Computed values

compound & symmetry & case & theory & remark & maximum zone-center phonon frequency (no LO-TO splitting) [cm-1] & measured \\
\hline
Cd2MnS3 & P63mc & - & HSE06 hybrid DFT & not the ground state; without LO-TO splitting & 324 & - \\
InScO2 & R-3m & - & DFT-LDA & without LO-TO splitting & 612 & - \\
ordered Cs2Te0.5Se0.5 & P4/mmm & - & DFT (PBEsol) & without LO-TO splitting & 93 & - \\
pyrite-type titanium dioxide & Pa-3 & - & DFT (PBEsol) & without LO-TO splitting & 670 & TiO2 (rutile, P42/mnm): highest zone-centre phonon 826 cm⁻¹ (single crystal, B2g mode) \\
tetragonal barium peroxide & - & +3.6% shear strain between [001] and [110] & r2SCAN meta-GGA & without LO-TO splitting & 909 & unstrained BaO2 (I4/mmm): highest zone-centre phonon 843 cm⁻¹ (powder, Raman) \\
ZnN6 & C2 & +3% uniaxial strain along [100], other dimensions held & r2SCAN meta-GGA & without LO-TO splitting & 2229 & - \\
LaAg2Al3 & P6/mmm & - & r2SCAN meta-GGA & without LO-TO splitting & 373 & - \\
HgGa4P4Se & R3m & +0.75% biaxial strain in the (0001) plane & PET-MAD-S 1.6 (machine-learned potential) & without LO-TO splitting & 372 & - \\
C6N6O3 & P63/m & at 2 GPa & HSE06+D3(BJ) & without LO-TO splitting & 2345 & - \\
V5Pd & Cmmm & - & r2SCAN meta-GGA & without LO-TO splitting & 292 & - \\
SrAgZnGa & R3m & - & PET-OMat-S (machine-learned potential) & without LO-TO splitting & 176 & - \\
Ga4NP2Sb & R3m & - & DFT (PBEsol) & without LO-TO splitting & 603 & - \\
RuRhCdSn & F-43m & - & HSE06 hybrid DFT & without LO-TO splitting & 198 & - \\
ordered In0.5Al0.5Cl3 & C2 & - & HSE06+D3 & without LO-TO splitting & 379 & - \\
Sc2HfCu & P4/mmm & - & DFT (PBEsol) & without LO-TO splitting & 196 & - \\
AuAlTe2 & I-42d & on the lattice of AuGaTe2 & MACE-MPA-0 (machine-learned potential) & without LO-TO splitting & 281 & - \\
antiperovskite tetramanganese nitride & Pm-3m & +0.5% uniaxial strain along [001] & DFT (PBEsol) & doubtful; without LO-TO splitting & 656 & - \\
Li5AgCu4 & Cmmm & -0.75% uniaxial strain along [100] & DFT (PBEsol) & without LO-TO splitting & 451 & - \\
β-beryllium oxide & - & -2% uniaxial strain along [110] & DFT-LDA & without LO-TO splitting & 993 & unstrained BeO (bromellite, P63mc): highest zone-centre phonon 1097 cm⁻¹ (Raman) \\
ScCu4Cd & F-43m & on the lattice of ScCu4In & r2SCAN meta-GGA & without LO-TO splitting & 298 & - \\
ordered Ca0.5Ba0.5Se & R-3m & - & r2SCAN meta-GGA & without LO-TO splitting & 207 & - \\
Li4OBr2 & I4/mmm & - & DFT (PBEsol) & without LO-TO splitting & 512 & - \\
Na2SnZrS4 & P2/m & on the lattice of Na2SnZrSe4 & r2SCAN meta-GGA & without LO-TO splitting & 284 & - \\
Hg2SSe & P-4m2 & - & r2SCAN meta-GGA & without LO-TO splitting & 252 & - \\